Experimentally, bulk Cd2ZnSe3 (alloy, P63mc) has a band gap of 1.99 eV (295 K, photoluminescence). The (100) facet of tetragonal cadmium zinc selenide (Cd2ZnSe3) (space group I-4m2, tetragonal) (8.5 Å thick layer) was studied in HSE06@PBE, where its computed band gap equals 2.2 eV. Within DFT (PBE), Fe3CoNi2Sn6 (space group Cmmm) is found to have a computed band gap of 0.0 eV. Within DFT-LDA, the (010) facet of orthorhombic tin silicide (SnSi5) (space group Imm2, orthorhombic) (5.9 Å layer with hydrogen surface passivation) is found to have a computed band gap of 1.1 eV. rhombohedral GaInNAs (11-20) (space group R3m, rhombohedral) (3.7 Å thick layer) was studied in DFT (PBE), where its computed band gap equals 1.2 eV. Within DFT (PBEsol), Zr3TiLi4 (space group I4mm) is found to have a computed band gap of 0.0 eV. Experiment gives SiO2 (quartz, P3121) a band gap of 9.0 eV (approximate). Within hybrid DFT (HSE06), α-cristobalite SiO2 (space group P43212, tetragonal) is found to have a computed band gap of 7.4 eV. In experiments on In0.5Ga0.5N (alloy, wurtzite, P63mc), the band gap is 1.75 eV (film, 295 K, optical absorption). monoclinic indium gallium nitride (InGaN2) (space group C2/m, monoclinic) was studied in r2SCAN+D3(BJ), where its computed band gap equals 1.1 eV. Within vdW-DF, the (11-20) surface of Cd2SeTe (space group R3m) (4.5 Å film) is found to have a computed band gap of 2.0 eV. As measured, bulk InN (zincblende, F-43m) has a band gap of 0.61 eV (direct). zincblende InN (110) (5.3 Å thick layer) was studied in optB88-vdW, where its computed band gap equals 0.6 eV. Within DFT (PBE), the (001) facet of tetragonal silver palladium manganese arsenide (AgPdMn2As2) (space group P-4m2, tetragonal) (19.5 Å thick layer) (remark: not the ground state) is found to have a computed band gap of 0.0 eV. cubic calcium telluride (CaTe2) (space group Pa-3, cubic) was studied in PBE0@PBE, where its computed band gap equals 3.4 eV. The (001) surface of AgCu (space group P4/nmm) (14.3 Å film) was studied in DFT (r2SCAN), where its computed band gap equals 0.0 eV. Measurements on bulk BaPtSi3 (I4mm) find a band gap of 0 eV (a metal, no gap). The (100) surface of BaPtSi3 (space group I4mm) (4.4 Å film) was studied in WC, where its computed band gap equals 0.0 eV. The (110) facet of tetragonal gallium aluminum nitride (GaAlN2) (space group P4/mmm, tetragonal) (6.2 Å thick layer) was studied in PBE0@PBE, where its computed band gap equals 2.3 eV. Within WC, HfSc3N4 (space group Pm-3m) is found to have a computed band gap of 0.0 eV. As measured, Mg0.5Zn0.5O (alloy) has a band gap of 4.5 eV (film). The (100) surface of MgZnO2 (space group Pmmn) (7.6 Å film) was studied in revTPSS, where its computed band gap equals 0.6 eV.